DFT results

r2SCAN run on Nb3V8Al (P3m1), W substituting for V (site 2 of 4), 1 in 24 finished: lattice parameter along the a axis = 5.024 Å, c-axis lattice parameter = 8.195 Å, average bond length at the dopant site (6 nearest neighbors) = 2.559 Å, ΔV_atom/V_atom = 0.578 %
r2SCAN run on PdIn6 (P4/mmm), Ga substituting for In (site 1 of 3), 1 in 24 finished: lattice parameter along the a axis = 4.516 Å, c-axis lattice parameter = 8.323 Å, average bond length at the dopant site (12 nearest neighbors) = 3.284 Å, ΔV_atom/V_atom = -1.139 %
r2SCAN run on CrMnF5 (C2/c, no. 15), substitutional Cd on the Cr site (Cd(Cr)), with 16.7% cadmium finished: lattice parameter along the a axis = 8.572 Å, cell length b = 6.339 Å, c-axis lattice parameter = 7.405 Å, average bond length at the dopant site (6 nearest neighbors) = 2.204 Å, ΔV_atom/V_atom = 1.196 %
r2SCAN run on RuTi3Zr2N6 (C2/m, no. 12) finished: lattice parameter along the a axis = 5.346 Å, cell length b = 9.243 Å, c-axis lattice parameter = 5.382 Å, density ρ = 6.756 g/cm3, nearest-neighbor distance averaged over all atoms = 2.127 Å, β (conventional cell) = 109.1 deg
r2SCAN run on Mn23C6 (Fm-3m, no. 225) (remark: doubtful) finished: lattice parameter along the a axis = 10.51 Å [experiment: a = 10.595 Å (298 K, diffraction)]
HSE06+D3 run on cinnabar-type HgSe (P3_221, no. 154), substitutional S on the Se site (S(Se)), 1 in every 12 substituted finished: lattice parameter along the a axis = 4.370 Å, c-axis lattice parameter = 9.787 Å, average bond length at the dopant site (2 nearest neighbors) = 2.393 Å, ΔV_atom/V_atom = -0.690 %
PBEsol run on Al2Co2RhRuTa2 (P-4m2, no. 115) finished: lattice parameter along the a axis = 4.256 Å, c-axis lattice parameter = 6.067 Å, density ρ = 11.14 g/cm3, nearest-neighbor distance averaged over all atoms = 2.608 Å, avg. distance from Ta to its 8 NNs = 2.613 Å
r2SCAN+D3(BJ) run on AsSBr (P2_1/m, no. 11) finished: lattice parameter along the a axis = 6.253 Å, cell length b = 3.712 Å, c-axis lattice parameter = 6.598 Å
PBEsol run on InAuZr, (10-10) slab, around 12 Å in thickness, indices relative to the ordered structure's axes finished: lattice parameter along the a axis = 4.066 Å, cell length b = 7.181 Å, nearest-neighbor distance averaged over all atoms = 2.767 Å, thickness excluding van der Waals radii = 10.64 Å
r2SCAN+D3(BJ) run on CdI2-type HfSe2 finished: lattice parameter along the a axis = 3.751 Å, c-axis lattice parameter = 6.210 Å [experiment: a = 3.744 Å (CdI2 type)]
r2SCAN run on Ti3Nb13 (Amm2) finished: lattice parameter along the a axis = 6.593 Å, cell length b = 9.289 Å, c-axis lattice parameter = 9.329 Å
r2SCAN run on BiAgCa (Cmc2_1, no. 36), substitutional Pt on the Ag site (Pt(Ag)), 1 in every 8 substituted finished: lattice parameter along the a axis = 4.827 Å, cell length b = 8.364 Å, c-axis lattice parameter = 7.798 Å, average bond length at the dopant site (7 nearest neighbors) = 2.936 Å, ΔV_atom/V_atom = -1.431 %
r2SCAN run on Cu2BaO2 (I4_1/amd, no. 141), substitutional Cs on the Ba site (Cs(Ba)), 1 in every 6 substituted finished: lattice parameter along the a axis = 5.802 Å, c-axis lattice parameter = 10.04 Å, average bond length at the dopant site (6 nearest neighbors) = 3.086 Å, ΔV_atom/V_atom = 2.526 %
r2SCAN run on Mg3CuAl3Ge2 (P-62m) finished: lattice parameter along the a axis = 6.669 Å, c-axis lattice parameter = 4.014 Å, density ρ = 3.895 g/cm3, nearest-neighbor distance averaged over all atoms = 2.607 Å, avg. distance from Mg to its 11 NNs = 2.970 Å
PBEsol run on TiNaS2, (11-20) slab, film thickness ~10 Å finished: lattice parameter along the a axis = 6.016 Å, cell length b = 6.988 Å, nearest-neighbor distance averaged over all atoms = 2.453 Å, thickness excluding van der Waals radii = 9.126 Å
r2SCAN run on Ni6BSi2 (P31m, no. 157) finished: lattice parameter along the a axis = 6.060 Å, c-axis lattice parameter = 2.832 Å